| formula | symmetry | system | measured | functional | remark | result |
|---|---|---|---|---|---|---|
| cobalt gallium germanide Co3Ga2Ge | Cmmm, no. 65 | in the ferromagnetic phase | - | GGA-PBEsol | - | volume 11.6 Å³/atom |
| K2PdHg2Cl8 | C2/m | - | - | GGA-PBEsol | - | calculated band gap 1.71 eV |
| bismuth aluminum bromide BiAlBr6 | R-3, no. 148 | - | BiAlBr6 (P-1): volume = 33.22 Å³/atom (diffraction) | DFT-LDA | - | volume 27.3 Å³/atom |
| Cs3RhO4 | I4/mmm | - | - | HSE | - | net moment 0.25 μB/atom |
| Al5As4InP2 | P3m1, no. 156 | at 6 GPa | - | HSE | - | volume 21.4 Å³/atom |
| I3Ni3Sb | Pm, no. 6 | fixed Zn3SbI3 cell | - | PBEsol+DMFT | - | largest lasting moment of a d shell in the paramagnet 0.863 μB; largest instantaneous moment of a d shell 1.074 μB; mass enhancement of the quasiparticles 4.977 |
| In7GaSe4S4 | P3m1 | +1.5% biaxial strain in the (0001) plane | - | r2SCAN+D3(BJ) | - | mean electron mass 0.17 m_e |
| AsFO | P21, no. 4 | -0.5% (010) biaxial strain | - | rev-vdW-DF2 | - | volume 16.4 Å³/atom |
| Al2AsGa4Sb5 | C2, no. 5 | +1% (001) biaxial strain | - | HSE | - | lattice constant a 13.70 Å; lattice constant b 6.127 Å; lattice constant c 8.554 Å; density 4.973 g/cm³; mean distance to the nearest neighbour 2.589 Å; shortest distance from Sb to its first shell of neighbours 2.643 Å |
| MnCo7 intermetallic | Fm-3m, no. 225 | at 9 GPa | - | r²SCAN | doubtful | volume 10.7 Å³/atom |
| ZnSnBi2 | I-42d | - | - | r²SCAN | - | lattice constant a 6.504 Å; lattice constant c 13.12 Å; density 7.203 g/cm³; mean distance to the nearest neighbour 2.777 Å |
| zinc sulfide ZnS | P63mc, no. 186 | - | volume = 19.78 Å³/atom (16-layer polytype, diffraction) | PET-MAD-S 1.6 (machine-learned potential) | - | volume 19.6 Å³/atom |
| strontium indium oxide Sr7In3O2 | Cmmm, no. 65 | -2% axial strain in the [100] direction | - | GGA-PBEsol | - | volume 27.5 Å³/atom |
| CdGeInSe4Tl | I222, no. 23 | - | - | r²SCAN | - | energy of formation -0.48 eV/atom |
| Co3Si | P63/mmc | +3% uniaxial strain along [0001], other dimensions held | - | GGA-PBEsol | - | density of states within about 0.2 eV of the Fermi level 1.184 states/eV per atom; energy relative to the unstrained cell 13.91 meV/atom; uniaxial stress, positive in tension 14.10 GPa |
| FePd2PtNi4 | P2/m | - | - | MACE-MPA-0 (machine-learned potential) | - | bulk modulus 196 GPa |
| Br2ISn | C2/m, no. 12 | -2% (001) biaxial strain | - | evGW0@r2SCAN | - | calculated smallest direct gap 4.561 eV |
| TiRu4Al3 | Fmmm | - | - | GGA-PBEsol | doubtful: it relaxed to a cell whose proportions differ from the given one's by over 8% | density of states within about 0.4 eV of the Fermi level 0.682 states/eV per atom |
| stannite CdCu2GeSe4 | I-42m, no. 121 | -3% (100) biaxial strain | unstrained CdCu2GeSe4 (tetragonal stannite, I-42m): band gap = 1.2 eV (single crystal, 300 K, optical absorption) | HSE | - | calculated band gap 0.90 eV |
| AlClSe | Pmmn, no. 59 | at 1.5 GPa | - | DD-r2SCANH | - | calculated band gap 2.62 eV |
| manganese molybdenum oxide MnMoO4 | C2/c, no. 15 | - | - | PBEsol+DMFT | not the ground state | calculated band gap 2.34 eV |
| C14H14N4O4 | P-1, no. 2 | at 1 GPa | - | optB86b-vdW | - | calculated smallest direct gap 1.594 eV |
| Zr2TiAg3 intermetallic | P4/mmm, no. 123 | - | - | r²SCAN | - | calculated band gap 0.00 eV |
| MnAu8Cu2 | C2/m | +1.5% biaxial strain in the (100) plane | - | GGA-PBEsol | - | net moment 0.37 μB/atom |